Computed values

ZrHf2CN2 (I4/mmm, No. 139)
functional: GGA-PBE
lattice constant a: 3.245 angstrom
lattice parameter c: 13.86 angstrom
mass density: 11.11 g/cc
mean NN distance: 2.281 angstrom
shortest interatomic distance: 2.266 angstrom

MnNaO2 (P2/c, No. 13)
functional: GGA-PBE
lattice constant a: 2.859 angstrom
lattice constant b: 6.347 angstrom
lattice parameter c: 5.678 angstrom

BiSbGa2Te6 (P1)
functional: PBE+D3(BJ)
lattice constant a: 4.252 angstrom
lattice constant b: 6.992 angstrom
lattice parameter c: 11.12 angstrom

ordered Cs0.5K0.5F (P4/mmm, No. 123), Tl at the Cs position, 1 out of 8
functional: GGA-PBE
lattice constant a: 4.110 angstrom
lattice parameter c: 5.791 angstrom
average nearest-neighbor distance at the 6-coordinate dopant site: 2.810 angstrom
change in average atomic volume: -1.741 %

LiKTe (P4/nmm, No. 129), +1.5% biaxial strain in the (001) plane
functional: GGA-PBEsol
lattice constant a: 4.849 angstrom
lattice parameter c: 7.542 angstrom
experimental value: unstrained LiKTe (P4/nmm): a = 4.839, c = 7.717 Å (diffraction)

θ-Al2O3 (C2/m, No. 12)
functional: GGA-PBE
lattice constant a: 11.93 angstrom
lattice constant b: 2.941 angstrom
lattice parameter c: 5.670 angstrom
experimental value: a = 11.795, b = 2.91, c = 5.621 Å (powder, diffraction structure refinement, on the paper's own axes)

CeCuSb2 (P4/nmm)
functional: GGA-PBEsol
lattice constant a: 4.331 angstrom
lattice parameter c: 9.617 angstrom
mass density: 8.231 g/cc
mean NN distance: 2.885 angstrom
shortest interatomic distance: 2.650 angstrom
experimental value: a = 4.337, c = 10.233 Å (tetragonal ZrCuSi2-type, single crystal)

W2MoS3Se3, sheet
functional: GGA-PBE
lattice constant a: 3.251 angstrom
lattice constant b: 16.88 angstrom
mean NN distance: 2.456 angstrom
out-of-plane distance between the outermost atoms: 3.431 angstrom
average distance between S and its 3 nearest neighbours: 2.419 angstrom

TiN (I4/mmm, No. 139), S at the N position, (001)-oriented, in-plane biaxial strain of +0.75%, 1 of 16 sites doped
functional: GGA-PBEsol
lattice constant a: 2.997 angstrom
lattice parameter c: 4.262 angstrom
average nearest-neighbor distance at the 6-coordinate dopant site: 2.302 angstrom
change in average atomic volume: 1.700 %

Ta2O5 (Pmmn, No. 59), F at the O position (site 3 of 3), 5% F substitution
functional: GGA-PBE
lattice constant a: 3.891 angstrom
lattice constant b: 13.23 angstrom
lattice parameter c: 3.883 angstrom
average nearest-neighbor distance at the 2-coordinate dopant site: 2.097 angstrom
change in average atomic volume: 0.778 %

H4SnN2F2 (C2/m, No. 12)
functional: r2SCAN+D3(BJ)
lattice constant a: 10.64 angstrom
lattice constant b: 3.263 angstrom
lattice parameter c: 4.973 angstrom
mass density: 3.805 g/cc
mean NN distance: 1.310 angstrom
interaxial angle β in the conventional cell: 107.5 °
experimental value: a = 10.702, c = 5.05 Å (powder diffraction, on the paper's own axes)

AlB3P2As2 (R3m, No. 160)
functional: DFT-LDA
lattice constant a: 3.410 angstrom
lattice parameter c: 34.23 angstrom
mass density: 3.920 g/cc
mean NN distance: 2.026 angstrom
shortest interatomic distance: 1.939 angstrom

SnSi4C3Ge2 (Cm, No. 8)
functional: GGA-PBE
lattice constant a: 6.061 angstrom
lattice constant b: 3.498 angstrom
lattice parameter c: 14.97 angstrom

cuprostibite (Cu2Sb)
functional: r²SCAN
lattice constant a: 4.001 angstrom
lattice parameter c: 6.055 angstrom
experimental value: a = 4 Å (tP6)

zincblende GaAs, Si at the As position, 12.5% Si substitution
functional: r²SCAN
lattice constant a: 5.658 angstrom
average nearest-neighbor distance at the 4-coordinate dopant site: 2.387 angstrom
change in average atomic volume: -0.491 %

NiCoSi2 (Pmn21, No. 31)
functional: GGA-PBEsol
lattice constant a: 3.124 angstrom
lattice constant b: 5.179 angstrom
lattice parameter c: 5.729 angstrom
mass density: 6.226 g/cc
mean NN distance: 2.256 angstrom
shortest interatomic distance: 2.243 angstrom

PtCo3Si4 (R3, No. 146)
functional: GGA-PBEsol
lattice constant a: 6.349 angstrom
lattice parameter c: 7.881 angstrom

Zn3BeS4 (R3m, No. 160)
functional: r²SCAN
lattice constant a: 3.721 angstrom
lattice parameter c: 36.59 angstrom

BeGeAs2 (R3m)
functional: GGA-PBE
lattice constant a: 3.868 angstrom
lattice parameter c: 18.90 angstrom
mass density: 4.707 g/cc
mean NN distance: 2.326 angstrom
shortest interatomic distance: 2.274 angstrom

chalcopyrite AlCuSe2
functional: r²SCAN
lattice constant a: 5.596 angstrom
lattice parameter c: 11.04 angstrom
experimental value: a = 5.602, c = 10.944 Å

ordered Sn0.1875Si0.1875Ge0.625 (Imm2, No. 44), As at the Sn position (next to 2 Ge and 2 Si), 1 out of 6
functional: GGA-PBE
lattice constant a: 8.326 angstrom
lattice constant b: 8.312 angstrom
lattice parameter c: 11.65 angstrom
average nearest-neighbor distance at the 4-coordinate dopant site: 2.568 angstrom
change in average atomic volume: -0.782 %

Ni2B (I4/mcm)
functional: r²SCAN
lattice constant a: 4.927 angstrom
lattice parameter c: 4.216 angstrom
experimental value: a = 4.98, c = 4.24 Å (CuAl2 type (C16))

InAlGaN3 (P3m1, No. 156), C at the N position (next to 3 Ga and 3 In), 16.7% C substitution
functional: GGA-PBEsol
lattice constant a: 3.043 angstrom
lattice parameter c: 7.662 angstrom
average nearest-neighbor distance at the 6-coordinate dopant site: 2.257 angstrom
change in average atomic volume: 1.568 %

MgZn3O4 (Cm)
functional: GGA-PBE
lattice constant a: 21.79 angstrom
lattice constant b: 3.291 angstrom
lattice parameter c: 5.676 angstrom